Formula; Symmetry; System; Method; Remark; Mean atomic volume [Å^3/atom]; measured
orthorhombic Co2Al2SiGe; Imma; -; HSE06; -; 13.7; -
tetragonal BaRh2GeAs; I4mm; -; r2SCAN; -; 21.6; -
HgHfF6; R-3; -; SCAN+rVV10; doubtful: it relaxed to a cell whose proportions differ from the given one's by over 8%; 14.9; -
orthorhombic Mg2CdZnTe4; Pmm2; -; r2SCAN; -; 32.8; -
tetragonal B2NP; P-4m2; (001) in-plane biaxial strain of -2%; GFN1-xTB (tight binding); -; 8.6; -
monoclinic Ba3SrZn4In4; Pm; -; PET-OMAD-S (machine-learned potential); -; 27.3; -
Mn2Al2SiGe; Imma; -; r2SCAN; -; 14.4; -
monoclinic CdCN2; C2/m; -; rVV10; -; 13.6; CdCN2 (R-3m): volume = 13.10 Å³/atom (diffraction)
orthorhombic BaPtInSn2; Imm2; -; r²SCAN+D3(BJ)+SOC; -; 26.6; -
tetragonal K2TeO4; I-42m; -; SevenNet-0+D3(BJ) (machine-learned potential); -; 26.0; K2TeO4 (Pnma): volume = 18.52 Å³/atom (diffraction)
Mn2FeCo; Pmm2; at 4 GPa; HSE06; -; 9.7; -
Si2CSn; Fmm2; -1.5% biaxial strain in the (010) plane; HISS; -; 17.8; -
tetragonal Ga4SnSb2Se; I-42m; -; r2SCAN; -; 27.9; -
monoclinic Ti3Se2S4; C2/m; at 1 GPa; HSE06+D3(BJ); -; 18.4; -
B4P3Sb; P3m1; -0.5% uniaxial strain along [1-100]; r2SCAN; -; 13.1; -
monoclinic Hg3ZnSeS2Te; Cm; -; r²SCAN+D3(BJ)-ATM; -; 27.0; -